Simulation summary

crystal & space group & experiment & method & E_form [eV atom⁻¹] \\
\hline
MnRb2P2O7 & #8 & - & r2SCAN+U & -2.49 \\
HgO & #151 & HgO (yellow, orthorhombic, Pnma): formation enthalpy -90.83 kJ/mol (298 K) & r2SCAN+rVV10 & -0.41 \\
CoLi4O4 & #63 & - & r²SCAN & -1.77 \\
V2F7 & #13 & - & r2SCAN+D4 & -3.19 \\
Y2NaC & #194 & - & r²SCAN & -0.24 \\
Na3Lu5Au2O10 & R-3m & - & r²SCAN & -2.80 \\
S2O4Cl2 & #1 & - & rev-vdW-DF2 & -0.87 \\
HgSr2Ge & #225 & - & r²SCAN & -0.65 \\
Ni3Hf & #166 & Ni3Hf (P63/mmc): formation enthalpy -200 kJ/mol & r²SCAN & -0.50 \\
Zr3LiI6 & #2 & - & r2SCAN+D3 & -1.01 \\
InIr2Sr2 & #15 & - & r²SCAN & -0.44 \\
NaCl-type ScAs & - & formation enthalpy -65.2 kcal/mol (NaCl structure) & GGA-PBE & -1.38 \\
BeTa4B7 & #5 & - & r²SCAN & -0.71 \\
PbCdSr & #12 & - & r²SCAN & -0.52 \\
RuScSr2O6 & #14 & - & r²SCAN & -2.77 \\
Ni2Li3F9 & #1 & - & r2SCAN+U & -2.41 \\